Calculated properties

According to r2SCAN+rVV10, Mn3CoSb5 in P63/mmc has a highest magnetic moment on any atom of 4.06 Bohr magnetons, a μ_0M_s of 0.03 T, a spin polarization ratio at the Fermi energy (absolute value) of 1 % and a FM stabilisation energy against the most favourable competing order of -26 meV per magnetic atom. At the a test of r2SCAN's magnetic order (no splitting calculated) level, ScOsO4 in P2/c (remark: not an altermagnet) shows an average altermagnetic spin splitting (HSE06) of 0.000 eV. According to r²SCAN, URuIr2 in P4/mmm has a mean atomic volume of 16.0 Å3/atom. According to HSE06, PbOs2O6 in P-31m has a magnetic moment per atom of 0.00 μB per atom. At the r2SCAN+rVV10 level, La2SiN2S2 in P21 shows an enthalpy of formation of -1.84 eV/atom. At the r²SCAN level, Ag2HfSiO5 in I4/mmm shows a mass per unit volume of 7.14 g/cm³, an E_hull (compound itself excluded from the hull) of 290 meV/atom and an energy of cohesion of 5.50 eV/atom. At the r²SCAN level, YAlO3 in Pnma shows a mean atomic volume of 10.2 Å3/atom. When YAlO3 (P63/mmc) is measured, the volume is 12.34 Å³/atom (diffraction). According to r²SCAN, KGeSe3 in Cc has a mean atomic volume of 30.9 Å3/atom. At the r2SCAN+rVV10 level, HfSn3O5 in Pca21 shows a mean atomic volume of 16.2 Å3/atom. According to PBEsol, Sm2ZrCo2Si3 in Cmcm has a mean atomic volume of 17.5 Å3/atom. At the r2SCAN+rVV10 level, AuP in Imma (no spin) shows a mass per unit volume of 9.07 g/cm³ and an energy of cohesion of 3.78 eV/atom. According to r²SCAN, TiBO3 in C2/c has a highest magnetic moment on any atom of 0.74 Bohr magnetons, a μ_0M_s of 0.25 T and a FM stabilisation energy against the most favourable competing order of 3 meV per magnetic atom. According to r²SCAN, LiMgTi4V2N8 in C222 has a highest magnetic moment on any atom of 1.17 Bohr magnetons, a μ_0M_s of 0.00 T, a spin polarization ratio at the Fermi energy (absolute value) of 0.00 % and a FM stabilisation energy against the most favourable competing order of -125 meV per magnetic atom. At the PET-MAD, harmonic, on a structure that the potential relaxed and DFT didn't level, Sc3Sn4B in P2/c shows a lowest Γ-point optical phonon frequency from a machine-learned potential (negative if imaginary) of 13 1/cm, a MLIP highest zone-center phonon frequency without the non-analytical correction of 836 1/cm, a lowest cell-doubling zone-boundary phonon frequency (MLIP, imaginary modes shown as negative) of 3 1/cm, an imaginary soft-mode frequency from an ML potential (most negative value, 0 if none) of 0 1/cm, a phonon ω_max (MLIP) of 836 1/cm and a MLIP-predicted mean phonon wavenumber of 189 1/cm. According to r²SCAN, FeGa2Ge in Cmc21 (remark: the magnetic order is undecided) has a magnetic moment per atom of 0.00 μB per atom. At the r²SCAN level, Sr2Cu3Co2N3 in Pmmm (remark: the magnetic order is undecided) shows a magnetic moment per atom of 0.05 μB per atom. According to r²SCAN, Mn3Co2Ga in Cmmm has a shear modulus of elasticity of 85 GPa and a Young's modulus E of 207 GPa. At the r²SCAN level, ThCoSi in I41md shows an enthalpy of formation of -0.61 eV/atom. According to r²SCAN, epsilon-FeSi-type NiSi has a mass per unit volume of 6.49 g/cm³, an E_hull (compound itself excluded from the hull) of 108 meV/atom, an energy of cohesion of 5.01 eV/atom and a density of states at the Fermi energy of 0.31 per eV per atom. Experiment gives NiSi (B31 (MnP type), Pnma) a density of 5.86 g/cm³. At the r²SCAN level, Th2W2O7 in Fd-3m shows a calculated direct band gap of 0.87 eV. At the r2SCAN+rVV10 level, CuZn2AlTe4 in I-42m shows a mass per unit volume of 5.51 g/cm³, an E_hull (compound itself excluded from the hull) of 0 meV/atom and an energy of cohesion of 3.12 eV/atom. At the r²SCAN level, LiCo2Ga in Fm-3m (spin polarisation off) shows a mass per unit volume of 7.40 g/cm³, an energy of cohesion of 3.35 eV/atom and a density of states at the Fermi energy of 1.253 per eV per atom. At the r²SCAN level, the (311) VPd6Ag surface in Fm-3m shows a surface energy of 1.63 J/m^2. At the r²SCAN level, Sr6Ge in Pm shows a highest magnetic moment on any atom of 0.06 Bohr magnetons, a μ_0M_s of 0.00 T and a spin polarization ratio at the Fermi energy (absolute value) of 0.00 %.